(NH₄)₂VOF₄ (Pna2₁) by r²SCAN+U+rVV10 and HSE06 => static relative permittivity 7.7
Cu2SiSe3 (Cmc21), at 300 K by r2SCAN => lattice thermal conductivity 4.2 W/(m·K), lattice thermal conductivity without isotope scattering 4.3 W/(m·K), lattice thermal conductivity of a polycrystal with 100 nm grains 1.8 W/(m·K), lattice heat diffusivity 2.3 mm²/s, volumetric specific heat at constant volume 1.85 MJ/(m³ K), heat-capacity-weighted anharmonic phonon linewidth as a percentage of frequency 2.8
Ba2HfTiO6 (P4mm) by r2SCAN => energy above the convex hull 2 meV per atom, cohesion energy 6.75 eV per atom, theoretical density 7.19 g/cm³, formation enthalpy with spin-orbit coupling -3.528 eV per atom
Ga4CO4 (Cmc21) by r2SCAN => maximum phonon frequency 829 cm-1, highest LO phonon frequency at Γ 829 cm-1, phonon band center 392 cm-1, Debye temperature from the first moment of the phonon density of states 753 K, largest phonon band gap 66 cm-1, zero-point energy (ZPE) 73.0 meV per atom
CN (Pnnm), at a temperature of 600 K by r2SCAN => median vg of heat-carrying phonons along the direction of lowest κ 6.0 km/s, τ_median of heat carriers along the axis of smallest κ 7.9 ps
LiNO₂·H₂O (P2₁/c) by r²SCAN+rVV10 => formation energy -1.05 eV per atom; vs experiment: formation enthalpy -676.1 kJ/mol for LiH2NO3 (298.15 K, National Bureau of Standards evaluation of thermochemical measurements)
intermetallic ThRh₂ (P6₃/mmc), hole transport by r²SCAN with spin–orbit coupling (remark: The undoped crystal's own electrons and holes change the coefficient by 10 μV/K or more up to 10²¹ per cm³ at 300 K, up to 10²¹ at 600 K and up to 10²¹ at 900 K, and the second set's often at heavier doping and lower temperature too. Those values, of which some even have their sign reversed, hang on the overlap, and on giving electrons and holes the same relaxation time. HSE06 gives these bands no gap) => (PF/τ)_max (300 K) 0.75 ×10¹⁰ W/(m K² s), (PF/τ)_max (600 K) 1.2 ×10¹⁰ W/(m K² s), (PF/τ)_max (900 K) 1.6 ×10¹⁰ W/(m K² s)
BeAl₂SiN₄ (I-42m), conduction-band electrons by r²SCAN with spin–orbit coupling => (PF/τ)_max (300 K) 5.7 ×10¹⁰ W/(m K² s), (PF/τ)_max (600 K) 19 ×10¹⁰ W/(m K² s), (PF/τ)_max (900 K) 38 ×10¹⁰ W/(m K² s)
Li8Pb3 (R-3m) by PBEsol with spin–orbit coupling => plasma frequency ωp 3.8 eV, Fermi velocity vF (rms) 0.69 ×10⁶ m/s, D(EF) including both spins 0.21 per eV per atom, electron-phonon coupling parameter λep 0.34, transport electron-phonon coupling constant 0.34, phonon energy ħω where cumulative λtr(ω) reaches λtr/2 7.5 meV
Ag₂GeS₃ (Cmc2₁) by r2SCAN => root-mean-square displacement of silver atoms along a at 298 K 0.220 Å, Ag rms displacement from equilibrium along b, ⟨u_b²⟩^(1/2), at 298 K 0.201 Å, square root of the c-axis mean-square displacement (MSD) of Ag at 298 K 0.202 Å, root-mean-square displacement of germanium atoms along a at 298 K 0.113 Å, Ge rms displacement from equilibrium along b, ⟨u_b²⟩^(1/2), at 298 K 0.110 Å, square root of the c-axis mean-square displacement (MSD) of Ge at 298 K 0.110 Å
AgMnV2O7 (C2) by r²SCAN+U and HSE06 => highest polar LO phonon frequency 973 cm-1
Cs3Tb2Br9 (R-3c) by r²SCAN+rVV10 => formation energy -2.17 eV per atom
potassium bismuth fluoride KBiF₆ (Ia-3) by r2SCAN (remark: has imaginary modes) => optical dielectric constant 2.09, optical refractive index 1.44, linear birefringence 0.000, sub-bandgap reflectance 0.033, electronic polarisability 8.72 Å³ per formula unit, highest polar LO phonon frequency 589 cm-1
Sr₂Bi₂O₂Se₃ (C2/m) by HSE06 with spin–orbit coupling => ni(600 K) 4.2e+14 per cm³, ni(900 K) 4.8e+16 per cm³
Cs2Pt3S4 (Fmmm) by r²SCAN with spin–orbit coupling => ratio of a-axis electrical conductivity to relaxation time at 900 K without doping 0.00029 ×10¹⁸ per Ω m s, conductivity-to-relaxation-time ratio (undoped, b direction, 900 K) 0.00022 ×10¹⁸ per Ω m s, undoped conductivity σ along lattice vector c divided by scattering time τ at 900 K 0.00011 ×10¹⁸ per Ω m s
3R-AgFeO₂, at a temperature of 300 K by r²SCAN+U => frequency at which the normalised accumulated lattice thermal conductivity for 100 nm crystallites reaches 50% 120 cm-1, frequency at which the normalised accumulated lattice thermal conductivity for 100 nm crystallites reaches 90% 270 cm-1
P-Cu₂WS₄ by HSE06 => optical dielectric constant 5.27, optical refractive index 2.30, linear birefringence 0.394, sub-bandgap reflectance 0.154, electronic polarisability 21.1 Å³ per formula unit
cobalt gold oxide CoAuO₂ (R-3m) by r²SCAN+U => highest polar LO phonon frequency 699 cm-1
chromium molybdenum selenide Cr₃MoSe₈ (Pm) by r²SCAN+rVV10 => shortest Cr–Se bond length 2.46 Å, shortest Mo–Se bond length 2.51 Å
lanthanum hafnium fluoride LaHf₂F₁₁ (Ibam) by r2SCAN => lattice vibrational free energy at 50 K 49 meV per atom, lattice vibrational free energy at 100 K 46 meV per atom, lattice vibrational free energy at 200 K 32 meV per atom, lattice vibrational free energy at 298 K 9 meV per atom, lattice vibrational free energy at 600 K -100 meV per atom, lattice vibrational free energy at 1000 K -302 meV per atom
ω-Ti by r2SCAN => average linear TEC at T = 1000 K 10.6 ppm/K, average linear TEC at T = 1300 K 10.5 ppm/K
TeO₂ (Ima2) by r2SCAN => 44 component of the elastic stiffness tensor in Voigt notation 28.5 GPa, 55 component of the elastic stiffness tensor in Voigt notation 8.9 GPa, 66 component of the elastic stiffness tensor in Voigt notation 15.7 GPa
magnesium cadmium zinc selenide MgCdZn₂Se₄ (I-42m), conduction-band electrons by HSE06 with spin–orbit coupling => S (300 K, doping 1e+18 cm⁻³) -256 μV/K, S (300 K, doping 1e+19 cm⁻³) -95 μV/K, S (300 K, doping 1e+20 cm⁻³) -25 μV/K
Al2TeSe2 (I41md) by r²SCAN and r²SCAN+rVV10 (remark: signs depend on the cell's orientation) => Pockels coefficient r33 -0.78 pm/V, Pockels coefficient r51 -0.53 pm/V, Pockels coefficient r13 -0.20 pm/V